Simulation summary

| Crystal | Symmetry | Case | Theory | Remark | Result | measured |
|---|---|---|---|---|---|---|
| SnSSe | - | 2D slab, two layers, turned 180°, S over Se | PBE+D3(BJ) | - | theoretical smallest direct gap 1.024 eV | - |
| tetragonal NaLi₂Si | I4/mmm | - | GGA-PBE | - | average volume per atom 17 Å³ per atom | - |
| TiSSe | - | 2D slab, two layers, parallel, S over Se | PBE+D3(BJ) | - | a-axis lattice constant 3.423 angstrom; ⟨dNN⟩ 2.453 angstrom; out-of-plane distance between the outermost atoms 9.339 angstrom; center-to-center interlayer distance 6.344 angstrom | - |
| monoclinic SbAsS₂I₂ | P2₁/m | 4 + 4 superlattice | r²SCAN+D3(BJ) | - | ρ_calc 4.927 g/cm3; ⟨dNN⟩ 2.586 angstrom; a-axis lattice constant 8.603 angstrom; cell parameter along the b axis 3.966 angstrom; c 20.33 angstrom; ∠(a, c) of the conventional cell 90.18 ° | - |
| trigonal SnGeS₂Se₂ | P3m1 | 1 + 1 superlattice | PBEsol+D3(BJ) | - | single-crystal elastic constant C44 14.65 GPa; polycrystalline Poisson's ratio ν (Hill average) 0.289 | - |
| ZrTiSe2S2 | P-3m1 | 2 + 2 superlattice | rev-vdW-DF2 | - | enthalpy of formation -1.4 eV/atom | - |
| tetragonal SnBa₂GeO₆ | P4/mmm | 2 + 2 superlattice | rigid-ion Morse (force field) | - | average volume per atom 13 Å³ per atom | - |
| GeSSe | - | 2D slab, two layers, turned 180°, S over Se | PBE+D3(BJ) | - | binding energy per unit area between the two layers 0.224 J/m2 | - |
| InS | - | 2D slab, two layers, turned 180°, S over a hollow | MACE-MPA-0+D3(BJ) (machine-learned potential) | - | binding energy per unit area between the two layers 0.300 J/m2 | - |
| monoclinic Pd₂Ni₂SiGe₃ | Pm | 2 + 2 superlattice | WC | - | DOS within ~0.4 eV of EF 0.315 states/eV per atom | - |
| MnCoAs | F-43m | - | GGA-PBE | - | net magnetization 1.0 μ_B/atom | - |
| hexagonal LaTeF | P6₃mc | - | GGA-PBEsol | - | B0 54 GPa | - |
| GaSe | - | 2D slab, two layers, turned 180°, Se over a hollow | r²SCAN+D3(BJ) | - | CBM depth below vacuum 3.7 eV | - |
| tetragonal AlScN₂ | P4/mmm | - | vdW-DF-cx | - | average volume per atom 10 Å³ per atom | - |
| TaNbCN | P3m1 | 1 + 1 superlattice | PET-MAD-S 1.6 (machine-learned potential) | - | enthalpy of formation -0.9 eV/atom | - |
| WS₂ | - | 2D slab, two layers, turned 180°, S over S | DFT-LDA | - | binding energy per unit area between the two layers 0.082 J/m2 | - |
| trigonal Al₂AsP | P3m1 | 3 + 3 superlattice | GGA-PBE | - | harmonic mean of the directional hole effective masses 0.359 m_0 | - |
| trigonal Sn₂SSe | P3m1 | - | GGA-PBEsol | doubtful | DOS within ~0.4 eV of EF 0.148 states/eV per atom | - |
| Cr3Si-type PtMo₃ | - | - | PET-MAD-S 1.6 (machine-learned potential) | - | average volume per atom 16 Å³ per atom | volume 15.50 Å³/atom (diffraction) |
| V2CP MAX phase | P63/mmc | - | PET-OMAD-S (machine-learned potential) | - | average volume per atom 11 Å³ per atom | - |
| PbSe | - | 2D slab, two layers, parallel, Pb over a hollow | HSE | - | theoretical energy band gap 0.5 eV | - |
| monoclinic AlGaSbAs | Pm | 3 + 3 superlattice | PET-OMAD-S (machine-learned potential) | - | enthalpy of formation -0.2 eV/atom | - |
| GeSb₂Te₄ | - | 2D slab, two layers, parallel, Te over Sb | DFT-LDA | doubtful | WF 4.4 eV | - |
| 3C-AlN | - | - | GGA-PBEsol | - | electron effective mass 0.37 m_0 | - |
| tetragonal Ni₄PdFeMn₂ | P4̄m2 | 1 + 1 superlattice | MACE-MPA-0 (machine-learned potential) | - | B0 150 GPa | - |
| TaN | P-62m | - | GGA-PBE | - | DOS within ~0.4 eV of EF 0.111 states/eV per atom | - |
| Al2SbAs | P-4m2 | 1 + 1 superlattice | GGA-PBE | - | enthalpy of formation -0.3 eV/atom | - |
| kesterite-type SnZnCu₂S₄ | - | - | GGA-PBEsol | - | a-axis lattice constant 5.376 angstrom; c 10.76 angstrom; ρ_calc 4.692 g/cm3; ⟨dNN⟩ 2.302 angstrom; mean bond length at the S site for 4-fold coordination 2.331 angstrom | a = 5.427, c = 10.84 Å (kesterite), density 4.547 g/cm³ (kesterite, powder, X-ray density, X-ray diffraction) |
| orthorhombic ZnGeAsP | I2₁2₁2₁ | 1 + 1 superlattice | r²SCAN | - | average volume per atom 21 Å³ per atom | - |
| tetragonal CdMgSe₂ | I4̄2d | - | revPBE | - | average volume per atom 29 Å³ per atom | - |
| InTe | - | sheet, two layers, turned 180°, Te over a hollow | PBE+D3(BJ) | - | binding energy per unit area between the two layers 0.310 J/m2 | - |
| orthorhombic BiAl₂Ti₄Sb | Pmmm | 1 + 1 superlattice | SCAN | - | DOS within ~0.4 eV of EF 0.722 states/eV per atom | - |